Simulation summary

Ti (space group Im$\bar{3}$m) by DFT-PBE (remark: doubtful: the cell is unstable against strain in DFT) → single-crystal elastic constant C11 92.04 GPa, single-crystal elastic constant C12 113.7 GPa, single-crystal elastic constant C44 40.94 GPa
Pt by GFN1-xTB (tight binding) → single-crystal elastic constant C11 196.6 GPa, single-crystal elastic constant C12 192.9 GPa, single-crystal elastic constant C44 -29.87 GPa; vs measured: C11 347 GPa (fcc), C12 250.7 GPa (single crystal, 300 K), C44 73.4 GPa (single crystal, 300 K, inelastic X-ray scattering)
Ru$_2$BiTiO$_6$ (space group R3) by PET-OMat-S (machine-learned potential) → single-crystal elastic constant C11 213.7 GPa, single-crystal elastic constant C12 173.3 GPa, single-crystal elastic constant C13 173.4 GPa, single-crystal elastic constant C33 226.0 GPa, single-crystal elastic constant C44 49.77 GPa
Ba3CaP2O (space group P4/mmm) by PET-OMat-S (machine-learned potential) → single-crystal elastic constant C11 43.67 GPa, single-crystal elastic constant C12 15.78 GPa, single-crystal elastic constant C13 19.15 GPa, single-crystal elastic constant C33 104.7 GPa, single-crystal elastic constant C44 -18.42 GPa
Al$_3$IrW (space group I4mm) by PET-OMat-S (machine-learned potential) → single-crystal elastic constant C11 135.7 GPa, single-crystal elastic constant C12 246.8 GPa, single-crystal elastic constant C13 142.8 GPa, single-crystal elastic constant C33 255.4 GPa, single-crystal elastic constant C44 109.8 GPa
Sc$_3$YLu$_2$O$_9$ (space group P3m1) by MACE-MPA-0 (machine-learned potential) → single-crystal elastic constant C11 259.4 GPa, single-crystal elastic constant C12 147.3 GPa, single-crystal elastic constant C13 108.1 GPa, single-crystal elastic constant C33 193.4 GPa, single-crystal elastic constant C44 87.78 GPa
Pd2Ir2GeSi (space group P-6m2) by PET-OMat-S (machine-learned potential) → single-crystal elastic constant C11 200.6 GPa, single-crystal elastic constant C12 352.4 GPa, single-crystal elastic constant C13 128.2 GPa, single-crystal elastic constant C33 320.3 GPa, single-crystal elastic constant C44 60.04 GPa
AgCuPdIn (space group F-43m) by PET-MAD-S 1.6 (machine-learned potential) → single-crystal elastic constant C11 111.4 GPa, single-crystal elastic constant C12 112.8 GPa, single-crystal elastic constant C44 53.47 GPa
MgWO4 (space group I41/amd) by DFT-PBE (remark: doubtful: the cell is unstable against strain in DFT) → single-crystal elastic constant C11 68.19 GPa, single-crystal elastic constant C12 187.4 GPa, single-crystal elastic constant C13 73.16 GPa, single-crystal elastic constant C33 73.29 GPa, single-crystal elastic constant C44 -8.62 GPa
HfBaS$_3$ (space group P6$_3$/mmc) by MACE-MPA-0 (machine-learned potential) (remark: doubtful: the cell is unstable against strain in DFT) → single-crystal elastic constant C11 66.96 GPa, single-crystal elastic constant C12 26.64 GPa, single-crystal elastic constant C13 13.66 GPa, single-crystal elastic constant C33 126.6 GPa, single-crystal elastic constant C44 -14.21 GPa
CdPbSSe (space group P3m1) by PET-OMat-S (machine-learned potential) → single-crystal elastic constant C11 45.93 GPa, single-crystal elastic constant C12 29.87 GPa, single-crystal elastic constant C13 33.25 GPa, single-crystal elastic constant C33 51.46 GPa, single-crystal elastic constant C44 -2.63 GPa
AlMn$_3$Pt$_4$ (space group Im$\bar{3}$m), on the lattice of Ni4Mn3Al by MACE-MPA-0 (machine-learned potential) → single-crystal elastic constant C11 344.0 GPa, single-crystal elastic constant C12 402.1 GPa, single-crystal elastic constant C44 222.3 GPa
rhombohedral perovskite AlLaO$_3$ by DFT (r2SCAN) → single-crystal elastic constant C11 243.6 GPa, single-crystal elastic constant C12 244.7 GPa, single-crystal elastic constant C13 91.68 GPa, single-crystal elastic constant C33 429.0 GPa, single-crystal elastic constant C44 87.17 GPa; vs measured: C11 337 GPa (Brillouin scattering and ultrasound), C12 151 GPa (Brillouin scattering and ultrasound), C13 93 GPa (Brillouin scattering and ultrasound), C33 411 GPa (Brillouin scattering and ultrasound), C44 121 GPa (Brillouin scattering and ultrasound)
MgTa (space group Pm$\bar{3}$m) by DFT-PBE (remark: doubtful: the cell is unstable against strain in DFT) → single-crystal elastic constant C11 74.54 GPa, single-crystal elastic constant C12 124.6 GPa, single-crystal elastic constant C44 86.21 GPa
SnZnO$_2$ (space group P4/nmm) by PBE+D3(BJ) (remark: doubtful: the cell is unstable against strain in DFT) → single-crystal elastic constant C11 101.3 GPa, single-crystal elastic constant C12 128.0 GPa, single-crystal elastic constant C13 6.59 GPa, single-crystal elastic constant C33 43.77 GPa, single-crystal elastic constant C44 -268.5 GPa
Ni$_6$CoFe (space group R$\bar{3}$m) by MEAM (force field) → single-crystal elastic constant C11 309.6 GPa, single-crystal elastic constant C12 147.6 GPa, single-crystal elastic constant C13 83.25 GPa, single-crystal elastic constant C33 371.1 GPa, single-crystal elastic constant C44 20.72 GPa
SnAu$_2$Pd (space group F$\bar{4}$3m) by MACE-MPA-0 (machine-learned potential) → single-crystal elastic constant C11 98.69 GPa, single-crystal elastic constant C12 110.5 GPa, single-crystal elastic constant C44 27.23 GPa
WNbCuAl₅ (space group P4/mmm) by SevenNet-l3i5 (machine-learned potential) → single-crystal elastic constant C11 164.7 GPa, single-crystal elastic constant C12 165.1 GPa, single-crystal elastic constant C13 82.12 GPa, single-crystal elastic constant C33 210.7 GPa, single-crystal elastic constant C44 51.88 GPa
cubic TiH$_2$ by DFT-PBE (remark: doubtful: the cell is unstable against strain in DFT) → single-crystal elastic constant C11 122.5 GPa, single-crystal elastic constant C12 153.7 GPa, single-crystal elastic constant C44 -15.62 GPa
CdSiCSe (space group P3m1) by MACE-MPA-0 (machine-learned potential) → single-crystal elastic constant C11 46.23 GPa, single-crystal elastic constant C12 49.45 GPa, single-crystal elastic constant C13 42.80 GPa, single-crystal elastic constant C33 134.4 GPa, single-crystal elastic constant C44 4.63 GPa
Sr2GeReO6 (space group P-3m1) by SevenNet-l3i5 (machine-learned potential) (remark: not the ground state) → single-crystal elastic constant C11 117.5 GPa, single-crystal elastic constant C12 43.42 GPa, single-crystal elastic constant C13 53.26 GPa, single-crystal elastic constant C33 157.7 GPa, single-crystal elastic constant C44 -23.47 GPa
Sr4GeBr4 (space group P-43m), on the lattice of Ca4GeBr4 by PET-OMat-S (machine-learned potential) → single-crystal elastic constant C11 49.50 GPa, single-crystal elastic constant C12 33.44 GPa, single-crystal elastic constant C44 -9.19 GPa
MgGeSe$_2$ (space group P3m1) by PET-MAD-S 1.6 (machine-learned potential) → single-crystal elastic constant C11 55.43 GPa, single-crystal elastic constant C12 56.71 GPa, single-crystal elastic constant C13 18.22 GPa, single-crystal elastic constant C33 85.04 GPa, single-crystal elastic constant C44 21.47 GPa
BiKO$_2$ (space group P4mm) by revPBE+D3(BJ) (remark: doubtful: the cell is unstable against strain in DFT) → single-crystal elastic constant C11 59.64 GPa, single-crystal elastic constant C12 100.4 GPa, single-crystal elastic constant C13 24.48 GPa, single-crystal elastic constant C33 36.31 GPa, single-crystal elastic constant C44 26.05 GPa